Relaxed structures from a DFT study of Cl on Sb's site in InSb (F-43m)

They can include metastable forms and reference structures, such as a clean host or a free molecule. Learned potentials proposed many of the starting structures, and made any amorphous part.

A periodic cell (ClIn27Sb26, charge +2), relaxed in r2SCAN+rVV10:
54
Lattice="9.7811 0 -9.7811 0 9.7811 -9.7811 9.7811 9.7811 0" pbc="T T T"
Cl 11.426 11.275 -17.978
Sb 14.701 14.676 -17.89
Sb 17.951 17.916 -17.9
Sb 11.378 8.128 -14.686
Sb 8.147 11.356 -14.667
Sb 14.691 11.453 -14.671
Sb 11.477 14.68 -14.652
Sb 17.933 14.684 -14.674
Sb 14.688 17.932 -14.679
In 6.528 6.528 -13.047
In 9.812 9.778 -13.018
In 13.05 13.02 -13.001
Sb 11.369 4.894 -11.448
Sb 14.673 8.147 -11.414
Sb 8.157 8.152 -11.428
Sb 4.905 11.352 -11.437
Sb 11.421 11.402 -11.398
Sb 17.933 11.45 -11.43
Sb 8.158 14.661 -11.418
Sb 14.687 14.68 -11.424
Sb 11.463 17.912 -11.418
In 9.793 6.549 -9.793
In 6.56 9.778 -9.779
In 13.043 9.763 -9.784
In 9.776 13.026 -9.796
In 16.263 13.014 -9.787
In 13.03 16.24 -9.777
Sb 8.132 4.896 -8.221
Sb 4.892 8.129 -8.212
Sb 11.415 8.15 -8.158
Sb 8.172 11.4 -8.157
Sb 14.657 11.397 -8.161
Sb 11.416 14.621 -8.161
In 3.277 3.246 -6.519
In 6.522 6.519 -6.521
In 13.051 6.55 -6.532
In 9.789 9.767 -6.532
In 16.284 9.778 -6.549
In 6.573 13.027 -6.53
In 9.806 16.244 -6.546
In 9.636 3.418 -6.375
In 3.368 9.676 -6.434
Sb 4.899 4.88 -4.904
Sb 8.163 8.142 -4.909
Sb 11.414 11.4 -4.92
In 6.526 3.263 -3.266
In 3.289 6.517 -3.275
In 9.773 6.519 -3.262
In 6.532 9.744 -3.27
In 13.033 9.774 -3.306
In 9.791 13.024 -3.314
In 3.403 3.39 -0.146
In 9.712 9.69 -0.096
In 6.535 6.521 -0.022

A periodic cell (ClIn27Sb26, charge -1, atomic moments summing to 0.5 μB), relaxed in r2SCAN+rVV10:
54
Lattice="9.7811 0 -9.7811 0 9.7811 -9.7811 9.7811 9.7811 0" pbc="T T T"
In 10.343 9.87 -19.028
Sb 14.836 14.748 -17.887
Sb 18.037 17.951 -17.909
Cl 11.657 12.763 -17.71
In 12.438 9.845 -16.917
In 13.068 16.285 -16.303
In 16.315 19.508 -16.326
In 19.481 16.191 -16.236
Sb 14.425 11.084 -14.943
Sb 11.38 8.143 -14.77
Sb 8.177 11.384 -14.701
Sb 17.893 14.462 -14.657
Sb 14.714 17.888 -14.65
Sb 11.486 14.745 -14.531
In 13.094 12.837 -13.165
In 9.789 9.708 -13.059
In 16.29 9.879 -13.073
In 6.52 13.012 -13.054
In 16.305 16.157 -13.058
In 9.793 16.37 -12.954
In 13.031 19.491 -13.043
Sb 11.35 4.916 -11.536
Sb 8.115 8.09 -11.457
Sb 14.702 8.126 -11.452
Sb 14.705 14.461 -11.471
Sb 4.872 11.376 -11.404
Sb 11.404 11.359 -11.428
Sb 8.161 14.644 -11.419
Sb 11.45 17.93 -11.323
Sb 18.149 11.104 -11.208
In 13.13 16.183 -9.871
In 9.783 6.51 -9.804
In 6.516 9.711 -9.782
In 13.057 9.724 -9.809
In 16.396 12.85 -9.848
In 9.8 13.015 -9.781
In 6.636 16.382 -9.789
Sb 8.054 4.915 -8.234
Sb 4.808 8.145 -8.19
Sb 11.421 8.107 -8.159
Sb 8.155 11.359 -8.174
Sb 14.668 11.364 -8.159
Sb 11.409 14.674 -8.166
In 13.019 13.015 -6.55
In 6.456 6.56 -6.547
In 9.77 9.723 -6.522
In 6.416 12.842 -6.49
In 9.623 3.61 -6.33
Sb 4.884 4.859 -4.915
Sb 8.127 8.123 -4.879
Sb 11.42 11.355 -4.903
In 3.256 6.566 -3.348
In 9.729 12.849 -3.183
In 3.47 3.61 -0.183
